crystal  space group  case  experiment  method  remark  result
Pb3SSeTe  P3m1  (11-20) surface, 8.7 Å film  -  PW91  -  electron affinity χ 3.67 eV
ordered Si0.5Sn0.5  Pmma  substitutional Sb impurity at the Sn site, sublattice concentration 1/16  -  RPBE  -  N(E) within ~0.4 eV of EF 0.154 states/eV per atom
ordered CoGe0.5Si0.5(001)  P21  film 9.1 angstroms in thickness  -  rev-vdW-DF2  doubtful: it includes the strain energy of another functional's geometry  surface energy σ 2.12 J m⁻²
PbSi2Ge3  I-4m2  (100) surface, 6.2 Å film  -  DFT-LDA  doubtful: it includes the strain energy of another functional's geometry  surface energy σ 0.88 J m⁻²
W  Im-3m  (111) surface, 6.4 Å film  W (Im-3m): mean surface energy = 2.9 J/m² (crystal-vapour)  DFT (PBE)  doubtful: it includes the strain energy of another functional's geometry  surface energy σ 3.70 J m⁻²
ordered In0.4Al0.6As0.4Sb0.6  Cm  neutral As-on-In antisite (next to 4 Sb), 30 atoms/cell  -  r2SCAN meta-GGA  -  calculated widest gap in the density of states around EF 0.763 eV; calculated E_gap (HOMO-LUMO) 0.763 eV
TlAlPAs  R3m  substitutional Ti impurity at the Tl site (next to 1 As and 3 P), sublattice concentration 1/8  -  optB88-vdW  -  total magnetic moment per cell 0.919 μ_B; largest atomic spin magnetic moment 0.573 μ_B
spinel CuTi2S4  Fd-3m  -  volume = 17.89 Å³/atom (293 K, diffraction)  SevenNet-0 (machine-learned potential)  -  atomic volume 18.0 A^3/atom
GeBiSbTe4  R3m  two-dimensional crystal, layer count 1  bulk GeBiSbTe4 (trigonal, R-3m): band gap = 0.2 eV  optB88-vdW  -  calculated minimum direct band gap 0.528 eV
BiSb3Se2Te4  Cm  sheet, 1 layer  -  PBE+D3(BJ)  -  mean NN distance 2.975 Å; distance between the outermost atomic planes 7.149 Å; lattice constant a 4.180 Å; cell length b 7.253 Å
TaW2(001)  Fmmm  film 13.5 angstroms in thickness  -  DFT (PBE)  -  work function φ 4.89 eV
HfC  Immm  -  -  optB88-vdW  -  N(E) within ~0.4 eV of EF 0.144 states/eV per atom
ordered MoS0.25Te1.75  Pm  -  -  PBE+D3(BJ)  -  calculated energy gap 0.00 eV
YBr  P-3m1  two-dimensional crystal, 3 monolayers  -  r2SCAN+D3(BJ)  -  mean NN distance 2.909 Å; distance between the outermost atomic planes 26.74 Å; avg. interlayer spacing 9.992 Å
cubic LuH2(110)  -  film 14.2 angstroms in thickness  -  DFT (PBE)  -  work function φ 1.95 eV
InGa4P5  Imm2  (100) surface, 7.9 Å film  -  HSE06@PBE  -  electron affinity χ 3.81 eV
WHfSTe3  P3m1  substitutional vanadium impurity at the Hf site, sublattice concentration 1/4  -  optB88-vdW  -  N(E) within ~0.4 eV of EF 0.514 states/eV per atom
Mg2SnO4(010)  Pbam  film 9.8 angstroms in thickness  -  SevenNet-l3i5 (machine-learned potential)  -  surface energy σ 0.87 J m⁻²
Si2N2O  Cmc21  Ga substituting for Si, 1 in 12  -  DFT (PBE)  -  lattice constant a 9.050 Å; cell length b 5.578 Å; c 4.944 Å; average of the 4 shortest interatomic distances from the doping site 1.886 Å; volume change per atom 2.500 %
ordered InAs0.8Sb0.2  Cm  neutral In-on-As antisite (site 1 of 4), 30-atom simulation cell, with respect to the elemental phases  -  DFT (PBEsol)  -  E_form 1.83 eV
ordered Mg0.5Cd0.5GeAs2  I-4  -  -  SevenNet-0+D3(BJ) (machine-learned potential)  -  Hill shear modulus 13.25 GPa; E_VRH 36.90 GPa; highest phonon frequency at q = 0 for the cell used in the calculation 275.7 1/cm; E_mix (ref. CdGeAs2 and MgGeAs2, both I-42d) -4.120 meV per atom; Poisson's ratio (Voigt–Reuss–Hill average) 0.392; longitudinal sound speed in the polycrystalline material 3.925 km/s
Hf2V2TiN5  Immm  -  -  DFT (PBE)  -  N(E) within ~0.4 eV of EF 0.596 states/eV per atom
W4SnMo3S16  P-6m2  -  -  DFT-LDA  doubtful: it includes the strain energy of another functional's geometry  E_mix (ref. WMoS4 and WSnS4, both P-6m2) 95.85 meV per atom
ordered Cd0.6Zn0.4S(010)  Cm  film 5.9 angstroms in thickness  -  DFT (PBEsol)  -  electron affinity χ 3.96 eV